Computed values

r²SCAN run on Fe2Pd2PtAl in P2/m finished: K_0 = 186 GPa
r²SCAN run on ordered Ge0.025Si0.975C in P3m1, trigonal finished: K_0 = 225 GPa
r²SCAN run on BiCu15MgZn8Ge7S32 in P-4 finished: K_0 = 79 GPa
r2SCAN+rVV10 run on Al2Ir4Ta3Sb3 in Fmm2, orthorhombic finished: K_0 = 189 GPa
r²SCAN run on BiAl2Sb in I-42d, tetragonal finished: K_0 = 50 GPa
PBEsol run on Sc2MgC in P3m1 finished: K_0 = 63 GPa
PBEsol run on CsHf12C3N12 in C2/m finished: K_0 = 95 GPa
r²SCAN run on Al2O3 in C2/c, monoclinic finished: K_0 = 216 GPa [experiment: Al2O3 (R-3c): bulk modulus = 255 GPa]
r²SCAN run on Al3YC3 in R3m, rhombohedral finished: K_0 = 163 GPa
r²SCAN run on Sn2Co in I4/mcm, tetragonal finished: K_0 = 105 GPa
r²SCAN run on Ta13O33 in C2/m, monoclinic finished: K_0 = 179 GPa
r²SCAN run on Be17Mg2 in R-3m, rhombohedral finished: K_0 = 103 GPa
r²SCAN run on MnScP in Cmcm, orthorhombic finished: K_0 = 92 GPa
r²SCAN run on Sc2BaO in Pm, monoclinic finished: K_0 = 30 GPa
r²SCAN run on Ga16Zn5Si3As24 in P2, monoclinic finished: K_0 = 72 GPa
r2SCAN+U run on V3Ni2CuSr2O12 in C2/c, monoclinic finished: K_0 = 103 GPa
r2SCAN+rVV10 run on In2Zn2Te5 in C2, monoclinic finished: K_0 = 33 GPa
r²SCAN run on Sr2ZnGe3P6O24 in P1, triclinic finished: K_0 = 70 GPa
r²SCAN run on Mo3MgPbO12 in P21/c, monoclinic finished: K_0 = 22 GPa
r²SCAN run on AlMn4Sb4 in I4/m, tetragonal finished: K_0 = 44 GPa
r2SCAN+rVV10 run on Ag2GeTe3 in Cc, monoclinic finished: K_0 = 32 GPa
r2SCAN+rVV10 run on Ge2P2Se6 in R-3, rhombohedral finished: K_0 = 25 GPa
r2SCAN+U run on Cs3FeMo2(SO4)6 in P-3 finished: K_0 = 28 GPa
r²SCAN run on Mo2TaTe4 in P-1, triclinic finished: K_0 = 37 GPa
r2SCAN+rVV10 run on BiVMoO7 in P-1 finished: K_0 = 70 GPa
r²SCAN run on Au2CuTi3 in Pmma, orthorhombic finished: K_0 = 141 GPa
r²SCAN run on Ba6Hf5TiO18 in Amm2 finished: K_0 = 162 GPa
r²SCAN run on antiperovskite ZnMn3N in Pm-3m, cubic finished: K_0 = 132 GPa
r2SCAN+U+rVV10 run on Co(H2PO2)Cl·H2O in Pbca, orthorhombic finished: K_0 = 27 GPa
r²SCAN run on SnMgI4 in P-3m1, trigonal finished: K_0 = 10 GPa
r2SCAN+rVV10 run on Cs2MgHg2S4 in Ibam finished: K_0 = 28 GPa
r²SCAN run on Ba3O7Te2 in C2/c, monoclinic finished: K_0 = 34 GPa